Calculated properties

NbS [Fm-3m] by DFT (r2SCAN) → cell volume per atom 16.5 A^3/atom [measured: NbS (P-6m2): volume 15.55 Å³/atom (diffraction)]